compound	space group	system	method	remark	result	measured
Rb2InBiI6	Fm-3m	-	WC	-	volume 47.2 Å³/atom	-
orthorhombic Co6Li2CdSi3	Cmmm, orthorhombic	-	HISS	-	calculated band gap 0.00 eV	-
CrFePt6	P4/mmm	+0.8% biaxial strain in the (110) plane	DFT (r2SCAN)	-	volume 14.9 Å³/atom	-
tetragonal FrRb2TaTe4	P-42m, tetragonal	P222-ordered, unlike-pair fraction 67%	PET-MAD-S 1.6 (machine-learned potential)	-	highest zone-centre vibration of the computed cell 216.8 cm⁻¹; energy relative to the I-42m order 6.161 meV/atom	-
tetragonal K3Mg2F7	I4/mmm, tetragonal	-	DFT (r2SCAN)	-	hole mass (harmonic mean over directions) 3.522 m_e	-
rhombohedral VAl2Mo2C5	R3m, rhombohedral	-	SevenNet-0 (machine-learned potential)	-	formation energy 0.05 eV/atom	-
triclinic C8H9NSe	P-1, triclinic	(001)-plane biaxial strain: -0.75%	HSE06+D3(BJ)	-	calculated smallest direct gap 2.969 eV	-
Rh3Ni2	R-3m	-	SevenNet-l3i5 (machine-learned potential)	-	bulk modulus 260 GPa	-
tetragonal CoGaAl	P4_2/mmc, tetragonal	uniaxial strain ε = +2% along [001]	hybrid DFT (HSE06)	-	density of states within about 0.2 eV of the Fermi level 0.318 states/eV per atom	-
hexagonal RbTlSc2Se4	P-6m2, hexagonal	-	SevenNet-0 (machine-learned potential)	-	formation energy -1.44 eV/atom	-
monoclinic C16H6Cl2N4	P2_1/c, monoclinic	at 4 GPa	r²SCAN+D3(BJ)	-	longest distance from H to its first shell of neighbours 1.082 Å; change in volume -15.67 %	-
tetragonal Bi2AsSeCl	I-4m2, tetragonal	at 1 GPa	DFT (r2SCAN)	doubtful: the average over energy may be far from the value at the Fermi level itself, and can even change the other way	density of states within about 0.2 eV of the Fermi level 0.060 states/eV per atom	-
rhombohedral Nb4TiC5	R-3m, rhombohedral	-	hybrid DFT (HSE06)	-	volume 10.8 Å³/atom	-
trigonal YScGa2O6	P-3, trigonal	-	mBEEF	-	electron effective mass 0.43 m_e	-
monoclinic Na2CoNiO4	C2/m, monoclinic	shear strain of +5.4% between the [100] and [010] directions	DFT (PBEsol)	-	density of states within about 0.2 eV of the Fermi level 0.331 states/eV per atom; spin polarisation near the Fermi level 98.69 %; largest spin moment on one atom 0.800 μB; energy relative to the unstrained cell 5.919 meV/atom; shear stress 3.759 GPa	-
Ca5Te4Se	C2/m	-	SevenNet-l3i5 (machine-learned potential)	without LO-TO splitting	highest zone-center phonon 190 cm-1	-
monoclinic Ca2Sn4BiSb3	Pm, monoclinic	at 4 GPa	MGGAC	doubtful	density of states within about 0.2 eV of the Fermi level 0.342 states/eV per atom	-
monoclinic Cs2HfF4Cl2	C2/m, monoclinic	-	DFT (LDA)	-	calculated band gap 5.47 eV	-
As5P	-	ultrathin sheet	WC	-	calculated smallest direct gap 0.275 eV	-
monoclinic ordered SnS0.2Te0.8	C2/m, monoclinic	-	DFT (r2SCAN)	-	formation energy -0.27 eV/atom	-
orthorhombic Ag2GeS3	Cmc2_1, orthorhombic	under uniaxial strain of -3.6% in the [010] direction, other dimensions fixed	hybrid DFT (HSE06)	doubtful: two programs disagree under PBEsol	calculated band gap 1.80 eV	unstrained Ag2GeS3 (Cmc21): band gap = 2.04 eV (powder, UV-vis diffuse reflectance)
tetragonal MgPb2S2Se	I4mm, tetragonal	-	hybrid DFT (HSE06)	-	calculated smallest direct gap 1.542 eV	-
orthorhombic LiH2OCl	Pmma, orthorhombic	-	RPA@r²SCAN	doubtful: it includes the strain energy of another functional's geometry	formation energy -1.46 eV/atom	LiH2OCl (phase not stated): formation enthalpy = -170.31 kcal/mol, or -1.4771 eV/atom (298 K)
tetragonal Ti2Mn2Ir2GaAl	P-4m2, tetragonal	-	DFT (PBEsol)	-	density of states within about 0.2 eV of the Fermi level 0.821 states/eV per atom; spin polarisation near the Fermi level -89.32 %; largest spin moment on one atom 1.063 μB; magnetocrystalline anisotropy (positive for an easy axis) -0.004 meV/atom; magnetocrystalline anisotropy per volume (positive for an easy axis) -0.045 MJ/m³; orbital moment of the most magnetic element 0.088 μB	-
HfPdCuIn	F-43m	-	hybrid DFT (HSE06)	-	calculated band gap 0.00 eV	-
rhombohedral ordered Mo1.5W1.5Si	R32, rhombohedral	(0001)-plane biaxial strain: -1%	DFT (PBEsol)	-	volume 14.4 Å³/atom	-
rhombohedral In3Al2N2Sb3	R3m, rhombohedral	-	MACE-MPA-0 (machine-learned potential)	-	elastic constant C44 17.96 GPa; Poisson's ratio (Hill average) 0.371; longitudinal speed of sound in a polycrystal 3.829 km/s; transverse speed of sound in a polycrystal 1.736 km/s; elastic Debye temperature 199.7 K	-
orthorhombic CaLaIrZn	Amm2, orthorhombic	under uniaxial strain of -2.25% in the [001] direction, other dimensions fixed	DFT (PBEsol)	-	density of states within about 0.2 eV of the Fermi level 0.681 states/eV per atom; mean Fermi velocity 3.585 10⁵ m/s; energy relative to the unstrained cell 3.257 meV/atom; uniaxial stress, positive in tension -2.121 GPa	-
rhombohedral Cu2NbVO6	R3, rhombohedral	uniaxial strain ε = -3% along [0001]	SevenNet-l3i5+D3(BJ) (machine-learned potential)	-	energy relative to the unstrained cell 3.531 meV/atom; uniaxial stress, positive in tension -3.521 GPa	-
tetragonal Nb5Pt2	I4/mmm, tetragonal	-	DFT (PBEsol)	-	calculated band gap 0.00 eV	-
tetragonal Sr2Ti2O5	P4/mmm, tetragonal	-	SevenNet-l3i5 (machine-learned potential)	-	bulk modulus 116 GPa	-
orthorhombic Mn5Cu	Cmmm, orthorhombic	-	DFT (r2SCAN)	-	bulk modulus 81 GPa	-